Calculated properties

NbO4V (Cmmm), (001) biaxial strain, ε = +2.4% by PBEsol => magnetic moment 0.29 μB/atom
HfSSe (P3m1) by r2SCAN+rVV10 => bulk modulus 37 GPa
V4Zn5 (I4/mmm) by PET-MAD-S 1.6 (machine-learned potential) => formation energy -0.08 eV/atom
Sc2Hf3C4B (R3m) by MACE-MPA-0 (machine-learned potential) => lowest optical phonon at the zone centre (negative if imaginary) 66.64 cm⁻¹
HfO6Ti2 (C2) by revPBE => calculated smallest direct gap 3.768 eV
CaCl2-type O2V (Pnnm) by PBEsol => volume 9.6 Å³/atom [experimental value: O2V (P21/c): volume 9.79 Å³/atom (diffraction)]
Cd5HgTe6 (Cm) by PBEsol => hole mass (harmonic mean over directions) 0.089 m_e
BiO6Pb2Ta (Pmm2) by SevenNet-l3i5 (machine-learned potential) => lowest optical phonon at the zone centre (negative if imaginary) -132.8 cm⁻¹
RuCuAl4 (P4/mmm), at 2.5 GPa by WC => density of states within about 0.2 eV of the Fermi level 0.339 states/eV per atom
Lu2ScAlO6 (I4/m) by PBEsol => formation energy -3.35 eV/atom
HfMn2 (P63/mmc) by MACE-MPA-0 (machine-learned potential) => formation energy -0.31 eV/atom [experimental value: formation enthalpy -61 kJ/mol (give or take 0.021, by direct synthesis calorimetry)]
SSeSn (P3m1) by PET-MAD-S 1.6+D3(BJ) (machine-learned potential) => volume 24.4 Å³/atom